{"formula": "Ba₄In₆O₁₃", "sg": "Iba2", "case": "(100)-oriented surface", "xc": "r2SCAN+rVV10", "semilocal electron affinity χ = E_vac − EC [eV]": 4.62, "ionization potential (semilocal DFT) [eV]": 5.45}
{"formula": "8H-ZnS", "sg": "P63mc", "xc": "r2SCAN+rVV10", "me* [m₀]": 0.20, "experimental value": "ZnS (phase not stated): electron mass 0.28 m_e (300 K)"}
{"formula": "Cu₉Al₂₇SbAs₁₇Se₁₈", "sg": "Pmm2", "xc": "r2SCANh", "calculated bandgap [eV]": 2.0}
{"formula": "HfGeO4", "sg": "I41/a", "case": "compare: mixture", "xc": "RPBE", "V_RPBE [A^3/atom]": 10.90, "RPBE enthalpy of formation ΔHf at 0 K [eV per atom]": -2.336, "experimental value": "volume 10.34 Å³/atom (diffraction)"}
{"formula": "Pd", "case": "(111)-oriented surface", "xc": "r2SCAN+rVV10", "E_vac − EF [eV]": 5.3, "experimental value": "work function 5.67 eV ((111) face, from a review of measurements)"}
{"formula": "ZrTa3N6", "sg": "P21/m", "case": "(20-1) surface", "xc": "r²SCAN", "surface energy σ [J m⁻²]": 1.4}
{"formula": "ScInS₃", "sg": "I4₁/amd", "xc": "r2SCAN+rVV10", "minimum interband spacing to the next-higher band over near-edge electron states [eV]": 0.00, "electron effective mass in the lightest direction [m₀]": 0.46, "heaviest principal electron mass [m₀]": 8.14, "magnitude of the exchange splitting of the conduction band edge [eV]": 0.00, "energy separation to the next conduction band at the CBM [eV]": 0.05, "smallest energy separation to the next band among states near the valence band maximum [eV]": 0.00}
{"formula": "Ca₂Pt₉Ge₃", "sg": "C2/c", "case": "(100)-oriented surface", "xc": "RPBE", "remark": "on (100), next to Ca and Ge", "activation barrier Ea for O₂(ads) dissociation calculated with the RPBE functional [eV]": 0.118, "DFT-RPBE transition state energy for dissociative chemisorption of O₂ [eV]": -1.21}
{"formula": "PbMg₂₆Se₂₇", "sg": "Fm3̄m", "xc": "B3LYP", "average volume per atom [A^3/atom]": 22}
{"formula": "MgAl₂Se₂S₂", "sg": "R3̄m", "case": "S vacancy", "xc": "the study of a defect in DD-RSH-CAM (with r2SCAN+rVV10's lattice and size correction)", "deepest defect level from the nearest band edge (DD-RSH-CAM) [eV]": 1.86, "EC − ED of the anion vacancy (DD-RSH-CAM) [eV]": 2.14}
{"formula": "Sr₁₇Cu₁₈AuP₁₈", "sg": "C2", "xc": "r²SCAN", "formation energy per atom [eV per atom]": -0.9}
{"formula": "Ca₂Ge", "sg": "Pnma", "xc": "r²SCAN", "shear elastic modulus [GPa]": 24, "elastic modulus [GPa]": 59}
{"formula": "MgCd₄Se₅", "sg": "I4̄", "case": "(210)-oriented surface", "xc": "r2SCAN+rVV10", "IP [eV]": 6.1}
{"formula": "SrAg₈Al₄", "sg": "I4/mmm", "xc": "r2SCAN+rVV10", "shear elastic modulus [GPa]": 33, "elastic modulus [GPa]": 90}
{"formula": "Zr₃N₂", "sg": "R3̄c", "case": "no spin", "xc": "r²SCAN", "formation energy per atom [eV per atom]": -1.6}
{"formula": "Hg2CdSe2S", "sg": "Cmc21", "xc": "r²SCAN", "shear elastic modulus [GPa]": 14, "elastic modulus [GPa]": 39}